Q: What does DFT (PBEsol) give for the calcium titanium oxide Ca<sub>2</sub>TiO<sub>4</sub> (No. 61)?
A: The average volume per atom is 12.2 Å^3/atom.

Q: What does r2SCAN meta-GGA give for Sc4N3H (Pm-3m)?
A: The average volume per atom is 11.4 Å^3/atom.

Task: estimate the r2SCAN meta-GGA result for the niobium molybdenum germanide NbMoGe<sub>4</sub> (No. 123).
Answer: average volume per atom 15.6 Å^3/atom

Task: estimate the r2SCAN meta-GGA result for the lithium gallium fluoride Li<sub>3</sub>GaF<sub>6</sub> (No. 8).
Answer: average volume per atom 10.2 Å^3/atom
In experiments on Li3GaF6 (C2/c), the volume is 10.22 Å³/atom (293 K, diffraction).

Q: What does rev-vdW-DF2 give for the lithium zinc nitride LiZnN (No. 186)?
A: The average volume per atom is 11.3 Å^3/atom.
When LiZnN (F-43m) is measured, the volume is 9.67 Å³/atom (diffraction).

Task: estimate the r2SCAN+rVV10 result for the barium copper hydride BaCuH (No. 129).
Answer: average volume per atom 21.1 Å^3/atom

Task: estimate the r2SCAN+rVV10 result for the Sc-Ni-Sn compound ScNiSn (No. 62).
Answer: average volume per atom 17.8 Å^3/atom
Measurements on it find a volume of 18.03 Å³/atom (diffraction).

Q: What does r2SCAN meta-GGA give for the potassium thallium fluoride K<sub>3</sub>TlF<sub>4</sub> (No. 221)?
A: The average volume per atom is 19.7 Å^3/atom.

Q: What does r2SCAN meta-GGA give for the lithium hydride Li<sub>5</sub>H (No. 166)?
A: The average volume per atom is 16.1 Å^3/atom.

Task: estimate the r2SCAN meta-GGA result for the Lu-Mg-Ni compound LuMg<sub>2</sub>Ni (No. 63).
Answer: average volume per atom 20.7 Å^3/atom

Task: estimate the r2SCAN+rVV10 result for SrSbI (No. 129).
Answer: average volume per atom 33.6 Å^3/atom

Q: What does r2SCAN meta-GGA give for MoRh2Al2Ge3 (P-1)?
A: The average volume per atom is 15.4 Å^3/atom.

Task: estimate the r2SCAN meta-GGA result for the lithium neodymium titanium oxide LiNdTi<sub>2</sub>O<sub>6</sub> (No. 57).
Answer: average volume per atom 11.2 Å^3/atom

Q: What does r2SCAN meta-GGA give for the Pt-Ga compound PtGa<sub>4</sub> (No. 229)?
A: The average volume per atom is 19.6 Å^3/atom.

Task: estimate the r2SCAN+rVV10 result for Cs4HfSiP4 (C2).
Answer: average volume per atom 33.8 Å^3/atom

Q: What does r2SCAN+rVV10 give for LiCd2SbI2 (I-4m2)?
A: The average volume per atom is 35.2 Å^3/atom.